Simulation summary

* zirconium tantalum germanide Zr₃Ta₂Ge₃ (P6₃/mcm), neutral vacancy on the Zr sublattice, supercell of 32 atoms: HSE06 DOS within ~0.4 eV of E_F 0.371 states/eV per atom
* Cs₃RbC₄O₄ (Amm2): r2SCAN electron effective mass m* 0.57 m_0
* sodium rhodium selenide NaRhSe₂ (R-3m): r2SCAN electron effective mass m* 0.31 m_0
* BaBi₄O₆Br₂ (I4/mmm), N incorporated on the O sublattice (next to 2 Bi), site fraction 1/12: PBEsol+D3(BJ) DOS within ~0.4 eV of E_F 0.201 states/eV per atom
* GaAl3N4 (P-1), neutral N vacancy (site 2 of 5), 32-atom cell: PBEsol (remark: doubtful: it relaxed to a cell whose proportions differ from the given one's by over 8%) calculated width of the largest electronic gap close to E_F 1.976 eV, calculated ε(lowest unoccupied) − ε(highest occupied) 0.000 eV [experiment: Al0.75Ga0.25N (alloy, wurtzite, P63mc): band gap 5.25 eV (film, 300 K, deep-UV photoluminescence)]
* V₅BGe₃ (P6₃/mcm), Ti incorporated on the vanadium sublattice (8-fold site), site fraction 1/20: SCAN+rVV10 DOS within ~0.4 eV of E_F 0.651 states/eV per atom
* CsK3Te2Cl8I4 (P-4m2): PBEsol mean atomic volume 34 Å^3/atom
* HfS₂Br₂, isolated sheet: TASK VBM depth below vacuum 6.4 eV
* quartz-type germanium dioxide, Bi incorporated on the Ge sublattice, site fraction 1/9: r2SCAN+D3(BJ) total spin moment m_s of the cell 1 μ_B, maximum atom-resolved spin moment 0.263 μ_B
* Cu₂TeCl₆, neutral vacancy on the Te sublattice in a sheet, supercell of 36 atoms: PBEsol total spin moment m_s of the cell 4 μ_B, maximum atom-resolved spin moment 0.366 μ_B
* InAl₅As₃Sb₃ (P3m1): r2SCAN lattice parameter a 4.245 angstrom, lattice parameter c 20.82 angstrom
* ordered Hf₀.₇₅Zr₀.₂₅Fe(110) slab (P4/mmm), 11.0 Å thick: HSE06 calculated band-gap energy 0.0 eV